Ge1 Pb4 Sn3 [#215] | PBEsol | V/N: 36 Å^3/atom
Mo2 Si4 Ti1 V1 [#25] | HSE06 | calculated band gap: 0.0 eV
Ge12 Si3 Sn1 [#156], under biaxial strain of +3% in the (0001) plane, other dimensions fixed | HISS | calculated band gap: 0.3 eV
In2 Lu1 Sc3 Zn2 [#107] | HSE12s | V/N: 21 Å^3/atom
Y3NbRu4 [P4/mmm] | r2SCAN (remark: doubtful) | average DOS within approximately ±0.2 eV of the Fermi level: 0.396 states/eV per atom
ScCu4Cd [F-43m] | optPBE-vdW | average DOS within approximately ±0.2 eV of the Fermi level: 0.488 states/eV per atom
CsRbTeF6 [P3], -1% biaxial strain in the (0001) plane | r²SCAN+SOC | V/N: 19 Å^3/atom
La1 Mo1 N3 [#40] | SCAN+rVV10 | E_f: -1.2 eV/atom
Ba1 Mg2 S2 Se1 [#71] | TASK | average electron effective mass: 0.43 mₑ
Co6 Ga3 Nb1 Ta2 [#71] | r2SCAN | average DOS within approximately ±0.4 eV of the Fermi level: 0.232 states/eV per atom | spin polarisation near the Fermi level: 83.89 % | highest Gamma-point phonon wavenumber of the calculated cell: 254.6 cm^-1 | max. atomic spin moment ms: 1.172 Bohr magnetons | energy relative to the composition-weighted average of TaCo2Ga and NbCo2Ga in their Fm-3m forms: -0.219 meV per atom
Co1 In1 Pt2 [#123] | HSE06 (remark: without LO-TO splitting) | highest Γ-point phonon frequency: 201 cm^-1
Cu3AlNi2 [P3m1] | LDA (remark: doubtful) | total magnetic moment per atom: 0.0 Bohr magnetons per atom
Ca1 Rh1 Sn3 [#107] | HSE06 | calculated band gap: 0.0 eV
N1 Sc3 [#193] | SevenNet-0 (machine-learned potential) | V/N: 18 Å^3/atom
HfTe2Se [P21/m] | BEEF-vdW | E_f: -0.7 eV/atom
Cu1 Rh1 Si2 Ti1 [#119] | r2SCAN | ab-plane electron-phonon resistivity at 300 K: 44.32 micro-ohm cm | 300 K lattice-scattering resistivity along c: 38.96 micro-ohm cm | electron-phonon coupling strength λ: 0.367 | conduction-electron mean free path at 300 K: 5.512 nm
Sb1 Sc1 Se3 [#11], uniaxial [100] strain of +2%, laterally clamped | r2SCAN | calculated band gap: 0.8 eV
TiV2Co6Sn3 [Immm], at 4 GPa | PBEsol (remark: without LO-TO splitting) | highest Γ-point phonon frequency: 278 cm^-1
MgCN2 [R-3m] | MS2 | calculated minimum direct energy gap: 4.813 eV
Bi1 La1 Na2 Se4 [#10] | DD-r²SCANH | calculated band gap: 2.5 eV
Ti2NbRh3 [P4/mmm] | SevenNet-l3i5 (machine-learned potential) | Voigt–Reuss–Hill shear modulus: 37.18 GPa | E_VRH: 105.3 GPa | single-crystal elastic constant C11: 240.7 GPa | single-crystal elastic constant C12: 191.7 GPa | single-crystal elastic constant C13: 194.9 GPa | single-crystal elastic constant C33: 245.6 GPa
Ag2 I4 S1 [#87] | MACE-MPA-0 (machine-learned potential) (remark: doubtful: it relaxed to a cell whose proportions differ from the given one's by over 8%) | E_f: -0.2 eV/atom
Br1 Cl1 I6 Mg4 [#8] | r²SCAN+D3(BJ) | E_f: -1.6 eV/atom
B1 Nb2 Ru6 [#225] | WC | E_f: -0.3 eV/atom
S3 Se2 Sn4 Sr1 [#44] | PET-OMAD-S (machine-learned potential) | V/N: 25 Å^3/atom
Mg3 O4 Zn1 [#44] | PBEsol (remark: doubtful: two programs disagree under PBEsol) | average κL at 300 K: 23.82 W/(m K) | average κL at 300 K (isotopically pure): 24.59 W/(m K)
B19 TiNi [Pmma] | MACE-MPA-0 (machine-learned potential) (remark: without LO-TO splitting) | highest Γ-point phonon frequency: 244 cm^-1
CdSnSeO6 [P312] | PBEsol | Voigt–Reuss–Hill shear modulus: 48.74 GPa | E_VRH: 129.4 GPa | single-crystal elastic constant C11: 267.6 GPa | single-crystal elastic constant C12: 138.8 GPa | single-crystal elastic constant C13: 67.35 GPa
Hg2 Mg1 S1 Se2 [#36] | LDA (remark: doubtful: it includes the strain energy of another functional's geometry) | E_f: -0.6 eV/atom
B2 NiMn | r²SCAN-L | V/N: 12 Å^3/atom; vs experimental value: volume 13.23 Å³/atom (diffraction)
CaAg4P2 [Cmmm], +1.6% biaxial strain in the (001) plane, other dimensions held | PBEsol | average DOS within approximately ±0.2 eV of the Fermi level: 0.255 states/eV per atom | energy relative to the unstrained structure: 5.987 meV per atom | mean in-plane stress (negative in compression): 3.232 GPa
Cl2 Hf1 Te1 [#160] | PBEsol+D3(BJ)+SOC | lowest q = 0 optical phonon frequency ν_opt (minus sign if imaginary): 110.3 cm^-1